Simulation summary

As measured, O2Si (P41212) has a static permittivity of 3.81 (cristobalite, ceramic, microwave frequency). When low cristobalite (O2Si) is calculated with PBE, the static relative permittivity is 4.0.
When ClCs (Pm-3m) is measured, the static permittivity is 7.2. We ran LDA on ClCs in Pm-3m, no. 221 and found that its static relative permittivity is 7.2.
We ran r2SCAN on GeN8Si3Sn2 in Pm, no. 6 and found that its static relative permittivity is 10.2.
When ordered CdAs1.5P0.5 in C2, no. 5 is calculated with PBEsol (remark: doubtful), the static relative permittivity is 19.7.
When ordered Sc0.5In0.5N in P4/mmm, no. 123 is calculated with LDA (remark: doubtful), the static relative permittivity is 61.4.
Experiment gives ZrTiO4 (alpha-PbO2 type, Pbcn) a static permittivity of 42.4 (ceramic, at 8.3 GHz). We ran PBEsol on ZrTiO4 in I41/a and found that its static relative permittivity is 33.4.
When Be2CdTe6Zn3 in P1, no. 1 is calculated with PBEsol, the static relative permittivity is 10.7.
When zinc-blende BeTe is calculated with r2SCAN, the static relative permittivity is 8.2.
We ran PBEsol on AlIn2O6Sc in R3, no. 146 and found that its static relative permittivity is 14.9.
When ordered Sn0.25Si0.75O2 in C2/m, no. 12 is calculated with PBEsol, the static relative permittivity is 13.3.
We ran PBEsol on C6LiNa5 in Imm2, no. 44 and found that its static relative permittivity is 7.7.
When Na3SSe5Y3 in Cm, no. 8 is calculated with r2SCAN, the static relative permittivity is 12.8.
When otavite (CdCO3) in R-3c is calculated with PBEsol, the static relative permittivity is 10.1.
We ran r2SCAN on MgOS4Zn4 in Imm2, no. 44 and found that its static relative permittivity is 8.5.
We ran PBE on Hg2As3I in C2/c (remark: doubtful) and found that its static relative permittivity is 26.8.
We ran PBE on LuO6ScY2 in R3, no. 146 and found that its static relative permittivity is 18.1.